La3Lu2Al3O12 (space group Ia-3d); an estimate of Ce³⁺'s light (PBEsol ΔSCF and a learned potential's force constants, scaled to measurement); estimated Ce³⁺ 5d–4f photoluminescence (PL) energy: 2.17 eV
In7As5Te3 (space group P3m1, #156); r²SCAN+rVV10; shear modulus μ: 22 GPa; Young's modulus E: 57 GPa
Cs2SrF4 (space group I4/mmm, #139); revTPSS; magnetic moment per atom: 0.0 μB per atom
wolframite-type ScTaO4 (space group P2/c), interstitial Cu; r²SCAN, against HSE06's band edges; donor transition level below the conduction band minimum: 0.73 eV; acceptor energy level E_A measured from the top of the valence band: 5.18 eV; depth of the defect's deepest level from the nearer band edge: 2.73 eV
TiIr (space group Cmmm, #65); r²SCAN; mass per unit volume: 13.44 g/cm³; E_hull (compound itself excluded from the hull): -63 meV/atom; crystal binding energy relative to isolated atoms: 6.84 eV per atom; density of states at the Fermi level: 0.64 per eV per atom
BaSrPdTiO6 (space group F-43m, #216), (311) face; r²SCAN+rVV10 (remark: may be polar); surface energy σ: 1.7 J/m2
CsAgTeSe2 (space group C2/m, #12); r²SCAN+rVV10; magnetic moment per atom: 0.0 μB per atom
Ni22Ge7Se4 (space group Amm2); r²SCAN+rVV10; E_form: -0.2 eV per atom
Cu5Sn4 (space group Pmm2, #25); r²SCAN; mass per unit volume: 8.26 g/cm³; E_hull (compound itself excluded from the hull): 56 meV/atom; crystal binding energy relative to isolated atoms: 3.56 eV per atom; density of states at the Fermi level: 0.34 per eV per atom
LaB7C3N4 (space group P6_3/m, #176); r²SCAN; B_0: 127 GPa
Sr4O3 (space group Pm-3m, #221); r²SCAN+rVV10; magnetic moment per atom: 0.0 μB per atom
Sr3GeO (space group P6_3/mmc, #194); HSE; calculated energy gap: 1.4 eV
Na2BeSiSe4 (space group C2, #5), (011) face; r²SCAN; surface energy σ: 0.3 J/m2
Zr5CuCd4 (space group P4/n, #85); r²SCAN; E_form: -0.1 eV per atom
Eu2RuH6 (space group Fm-3m, #225); the free ion's multiplets; μ_eff (free f ion, 300 K): 7.9 μB
CsSc2Hf2N5 (space group C2/m, #12), non-spin-polarized; r²SCAN+rVV10; mass per unit volume: 6.68 g/cm³; crystal binding energy relative to isolated atoms: 6.48 eV per atom